Simulation summary

ScHI$_{2}$ (R3m), +3% shear strain between [1-100] and [0001] by mBJ -> theoretical VBM–CBM gap 2.52 eV
SnO2 (P63/mmc) by r2SCAN meta-GGA -> theoretical VBM–CBM gap 2.40 eV; vs observed: SnO2 (P42/mnm): band gap = 3.6 eV (300 K, optical)
Sc$_{2}$AuSi$_{3}$ (P-6m2) by r2SCAN meta-GGA (remark: doubtful: it relaxed to a cell whose proportions differ from the given one's by over 8%) -> theoretical VBM–CBM gap 0.00 eV
AgSbS$_{16}$F$_{6}$ (C2/c), at 2 GPa by DD-r²SCANH -> theoretical VBM–CBM gap 4.07 eV
YIrAgAl5 (C2/m), +2% uniaxial strain along [010], other dimensions held by HSE06 hybrid DFT -> theoretical VBM–CBM gap 0.00 eV
C$_{2}$H$_{6}$Cd (P2$_{1}$/c), at 6 GPa by HSE06+D3(BJ) -> theoretical VBM–CBM gap 4.84 eV
Heusler TiCu$_{2}$Al, +2.4% biaxial strain in the (111) plane by TM -> theoretical VBM–CBM gap 0.00 eV
Ta$_{2}$O$_{5}$ (C2/m), +2.4% uniaxial strain along [100], other dimensions held by r2SCAN meta-GGA -> theoretical VBM–CBM gap 3.51 eV; vs observed: unstrained Ta2O5 (phase not stated): band gap = 4.0 eV